First-principles data

* tetragonal ZrTe4 (P4/mcc), at the lattice parameters of TiTe4: GGA-PBEsol calculated band gap 0.00 eV
* rhombohedral Y2PtTe (R-3m): HSE calculated band gap 0.00 eV
* rhombohedral Li4BaP2 (R-3m), at the lattice parameters of Li4BaAs2: GW (G0W0 from PBEsol) calculated band gap 1.50 eV
* tetragonal LiO (P4_2/mnm): SCAN calculated band gap 3.98 eV; vs observed: LiO (P63/mmc): optical gap = 3.0 eV (powder, 295 K, UV/Vis diffuse reflectance)
* trigonal Cs3Cl2I (P-3m1): HSE calculated band gap 4.89 eV
* tetragonal MnFe2Pd3 (P4/mmm): HSE (remark: not the ground state; doubtful: it relaxed to a cell whose proportions differ from the given one's by over 8%) calculated band gap 0.00 eV
* K3AuC4N4 (R3c): HSE (remark: doubtful: the cell isn't fully relaxed) calculated band gap 5.76 eV
* hcp Ti, +0.5% equibiaxial strain in (10-10): HSE calculated band gap 0.00 eV; vs observed: unstrained Ti (P63/mmc): band gap = 0 eV (a metal, no gap)
* monoclinic ZrSnPtS6 (Cm): HSE06+D3(BJ) calculated band gap 1.79 eV
* scheelite-type ScVO4 (I4_1/a), +1.5% equibiaxial strain in (001): HSE calculated band gap 3.94 eV; vs observed: unstrained ScVO4 (I41/amd): optical gap = 3.49 eV (77 K, lowest band of the luminescence excitation spectrum)
* monoclinic InBiSe (P2_1/m): HSE06+D3(BJ) calculated band gap 1.27 eV
* tetragonal NaAgCdGeSe4 (I-4), -0.5% strain applied along the [100] axis: DFT-LDA calculated band gap 0.67 eV
* monoclinic Cd3ZnSe3Te (Cm), +0.75% strain applied along the [100] axis: MGGAC calculated band gap 1.62 eV
* tetragonal KMgP (P4/nmm): GGA-PBEsol calculated band gap 1.77 eV
* cubic Cr3Al (Pm-3n): HSE calculated band gap 0.00 eV
* rhombohedral CdMn2SnO6 (R3), at the lattice parameters of ZnMn2SnO6: mBEEF calculated band gap 0.37 eV
* trigonal SrNi2F6 (P-31m): GGA-PBEsol calculated band gap 1.49 eV
* tetragonal RuCu2 (I4/mmm): HSE calculated band gap 0.00 eV
* K2WOCl5 (I4mm), on the lattice of Rb2WOCl5: HSE calculated band gap 0.00 eV
* monoclinic Na2AcYS4 (P2/m), P = 4.5 GPa: r²SCAN calculated band gap 2.62 eV
* TiAu2Zn (I4/mmm), on the lattice of TiPd2Zn: HSE calculated band gap 0.00 eV
* tetragonal SnSi2 (I-4m2), P = 6 GPa: mBJ calculated band gap 0.70 eV
* Ir2ZnAl (I4/mmm): MS-B86bl calculated band gap 0.00 eV
* K4Pb2S2TeSe (Pm): r2SCANh+SOC calculated band gap 1.62 eV
* rhombohedral Mg2BeCdS4 (R3m): LMBJ calculated band gap 3.51 eV
* ZnCdGeSe4 (I-4): r²SCAN calculated band gap 1.99 eV
* tetragonal Ag2CdGeS4 (I-4): HSE calculated band gap 1.95 eV; vs observed: Ag2CdGeS4 (orthorhombic, Pna2_1, Pna21): band gap = 2.32 eV
* cubic AgSn2 (Fm-3m), +0.8% equibiaxial strain in (111): HSE calculated band gap 0.00 eV
* Pt3Se4Te2 (P3m1), -0.8% uniaxial strain along [11-20]: HSE06+D3(BJ) calculated band gap 0.00 eV
* monoclinic Hg2As3Br (C2/c): N12-SX calculated band gap 1.57 eV
* tetragonal AuFe2Zn (P4/mmm): HSE calculated band gap 0.00 eV
* Hf4CO (P2/m): HSEsol calculated band gap 0.00 eV